Calculated properties

DFT-HSE06 run on cubic Ba2LaFeO6 (Fm-3m, #225), neutral oxygen interstitial, calculated in a cell of 30 atoms (remark: not the ground state) finished: computed max. energy gap near E_F = 1.935 eV, computed energy separation between the highest filled and lowest empty states = 1.935 eV, net magnetic moment of the simulation cell (spin only) = 9 μ_B, largest local magnetic moment (spin contribution) = 2.825 μ_B
DFT-PBEsol run on GaB7In4P8As4 (Fmm2) finished: density of states within about 0.4 eV of the Fermi energy = 0.083 states/eV per atom, mixing energy relative to Ga2InP2As and B2InP2As in the Pmm2 structure = 27.85 meV per atom
LAK run on Hf4ZrAl (P-6) finished: density of states within about 0.4 eV of the Fermi energy = 0.694 states/eV per atom
DFT-PBEsol run on rhombohedral Sb (R-3m) finished: atomic volume = 30 A^3/atom; vs experimental value: volume 30.20 Å³/atom (diffraction)
MACE-MPA-0 (machine-learned potential) run on hexagonal In3BN4 (P63mc, #186), carbon replacing nitrogen (site 1 of 2), 1-in-16 replacement finished: ΔE_sub = 1.9 eV
DFT-r2SCAN run on orthorhombic YLuInSc3Pd6 (Imm2, #44) finished: aggregate shear-wave velocity V_S = 2.043 km/s, Debye characteristic temperature from elastic data = 257.9 K
vdW-DF-C09 run on tetragonal Pd4Pt4In (I4/mmm, #139) finished: density of states within about 0.4 eV of the Fermi energy = 1.034 states/eV per atom
r2SCAN+rVV10 run on tetragonal RbKLi2Se2 (P4mm, #99), bismuth replacing selenium (site 2 of 2), 1-in-8 replacement finished: net magnetic moment of the simulation cell (spin only) = 1 μ_B, largest local magnetic moment (spin contribution) = 0.488 μ_B
WC run on CoGaGe (Pnma) finished: density of states within about 0.4 eV of the Fermi energy = 0.595 states/eV per atom
rMS-RPBEl run on In2Te (C2/m), (110) surface, 12.4 Å film finished: work function φ = 4.0 eV
DFT-PBEsol run on monoclinic Ti2Nb2In (C2/m, #12) finished: K_0 = 129 GPa
OFR2 run on Zr4AlN2 (Cmcm), P substituting for N, 12.5% P finished: density of states within about 0.4 eV of the Fermi energy = 0.429 states/eV per atom
DFT-HSE06 run on monoclinic BaSr2S3 (C2/c, #15) finished: mean S–neighbor distance (6 nearest neighbors) = 3.084 Å
DFT-HSE06 run on orthorhombic Ca2Cu2Ga(100) (Immm, #71), 6.3 Å thick film (remark: doubtful) finished: density of states within about 0.2 eV of the Fermi energy = 0.426 states/eV per atom
vdW-DF3-opt2 run on mitrofanovite Pt3Te4 (R-3m), Rh substituting for Pt (next to 3 Pt and 3 Te), 8.33% Rh finished: density of states within about 0.4 eV of the Fermi energy = 0.369 states/eV per atom
DFT-PBEsol run on orthorhombic Hf8In3GaC4 (Imm2, #44) finished: density of states within about 0.4 eV of the Fermi energy = 0.283 states/eV per atom, mixing energy relative to Hf2GaC and Hf2InC in the P63/mmc structure = 5.662 meV per atom